Simulation summary

Within Stillinger-Weber (force field), ordered Cd0.75Hg0.25S (Amm2) ((010)-plane biaxial strain: -1.5%) is found to have a volume of 27 Å³ per atom.
MoGe2 (P6222) was studied in PBEsol, where its volume equals 15 Å³ per atom. As measured, MoGe2 (Pnma) has a volume of 15.65 Å³/atom (diffraction).
Br6 Cr1 Cs2 In1 (Fm-3m) was studied in r²SCAN (remark: not the ground state), where its volume equals 35 Å³ per atom.
NaAg3HfS4 (P-43m) was studied in SOGGA11, where its calculated smallest direct gap equals 2.512 eV.
Within vdW-DF2, Ni4 Pd1 Ti1 (F-43m) ([001] axis strained uniaxially by -1.2%) is found to have a calculated band gap of 0.0 eV.
Within LDA, Hf3 Sn1 (Pm-3m) is found to have a density of states within about 0.2 eV of the Fermi level of 1.043 states/eV per atom, a mean Fermi velocity of 3.260 10⁵ m/s, a shear modulus (Hill average) of 50.06 GPa, a Young's modulus (Hill average) of 132.9 GPa, an elastic constant C11 of 156.1 GPa and an elastic constant C12 of 113.8 GPa.
LaY4 (Cmmm) was studied in rVV10, where its density of states within about 0.2 eV of the Fermi level equals 1.749 states/eV per atom.
Within HSE06, Al3 Pt2 U1 (P6/mmm) (remark: not the ground state) is found to have a calculated band gap of 0.0 eV.
Ag3 Bi2 Na3 (R-3m) was studied in PBEsol, where its bulk modulus equals 28 GPa.
Within PBEsol, Zr2MnIr2NiAl2 (P-4m2) is found to have an energy of formation of -0.7 eV per atom.
Within rMGGAC, rock-salt BaO (shear strain of +4.5% between the [001] and [110] directions) (remark: doubtful) is found to have a mean electron mass of 0.50 electron masses. Experiment gives unstrained BaO (phase not stated) an electron mass of 0.59 m_e (600 K, Hall mobility).
Fe1 Mn2 Ni9 (P-3m1) was studied in MS-B86bl, where its net moment equals 1.3 μB per atom.
Ca1 Ge2 O7 Ti1 (C2) ((001)-plane biaxial strain: +0.5%) was studied in PBEsol, where its energy relative to the unstrained cell equals 0.249 meV/atom and its mean in-plane stress, positive in tension equals 0.875 GPa.
Within PBEsol, Au1 I1 Ni2 O6 (R3) is found to have a density of 8.039 g/cm³, a mean distance to the nearest neighbour of 1.979 Å, a lattice constant a of 5.315 Å and a mean distance from the Au site to its 6 nearest neighbours of 2.367 Å.
Co1 V11 (Immm) ([001] axis strained uniaxially by -1.2%) was studied in r²SCAN, where its density of states within about 0.4 eV of the Fermi level equals 1.221 states/eV per atom, its energy relative to the unstrained cell equals 0.456 meV/atom and its uniaxial stress, positive in tension equals -1.192 GPa.
Within HSE06+D3, F2 Xe1 (I4/mmm) ([001] axis strained uniaxially by +0.75%) is found to have a lattice constant a of 4.388 Å, a lattice constant c of 7.204 Å, a density of 4.053 g/cm³, a mean distance to the nearest neighbour of 1.995 Å, a shortest distance from F to its first shell of neighbours of 1.995 Å and a longest distance from F to its first shell of neighbours of 1.995 Å. In the lab, unstrained F2 Xe1 (solid, I4/mmm) shows a density of 4300 kg/m³, or 4.3 g/cm³ (298 K). In the lab, unstrained F2 Xe1 (tetragonal, I4/mmm) shows a = 4.315, c = 6.99 Å (single crystal, X-ray and neutron diffraction).
Within PET-OMat-S (machine-learned potential), Ba4 Cd1 Sn8 Tl1 Zn6 (I-42m) is found to have a lowest optical phonon at the zone centre (negative if imaginary) of 29.82 cm⁻¹.
Within LDA, simple cubic Bi is found to have a volume of 33 Å³ per atom. Experimentally, Bi (R-3m) has a volume of 35.38 Å³/atom (diffraction).
Au5 Fe2 Si1 (Pbam) was studied in MS0 (remark: not the ground state; doubtful: it includes the strain energy of another functional's geometry), where its energy of formation equals 0.0 eV per atom.
GeSi13 (Cm) (at 1.5 GPa) was studied in LDA, where its hole mass (harmonic mean over directions) equals 0.219 m_e.
NiB2O4 (C2/c) (spins up-down-up-down) was studied in HSE06, where its calculated band gap equals 5.2 eV.
Hf1 S3 (P2_1/m) ([100] axis strained uniaxially by -1.5%) was studied in r2SCAN+D3(BJ), where its volume equals 20 Å³ per atom.
CsRb2Ag3As2 (R-3m) (-4.5% biaxial strain in the (0001) plane, other dimensions held) was studied in TASK, where its hole mass (harmonic mean over directions) equals 0.618 m_e.
Within WC, Ta1 W5 (P4/mmm) ((001)-plane biaxial strain: +2%) is found to have a density of states within about 0.2 eV of the Fermi level of 0.397 states/eV per atom.